Formula, Space group, System, Functional, V/N [A^3/atom], expt.
ordered Ta0.5Nb0.5Co2, R-3m, under uniaxial strain of -3% in the [1-100] direction, PET-OMat-S (machine-learned potential), 12, -
InBAsSb, Pmm2, -, RPBE, 24, -
ordered In0.5Ga0.5N, P3m1, under biaxial strain of +1.2% in the (0001) plane, GFN1-xTB (tight binding), 15, -
Mn2CsP2, I4/mmm, magnetic moments reversed on every other (001) plane, GGA-PBEsol, 20, Mn2CsP2 (I4/mmm): volume 23.87 Å³/atom (diffraction)
M'-type TaYO4, -, under biaxial strain of +1% in the (100) plane, AM05, 12, unstrained TaYO4 (P2/c): volume 12.21 Å³/atom (diffraction)
W6PtAl, Pm-3, +1% biaxial strain in the (001) plane, PET-OMAD-S (machine-learned potential), 16, -
SnGe2Si3N8, C2, -, r²SCAN, 11, -
CoIn2F4, I4/mmm, -, r²SCAN, 17, -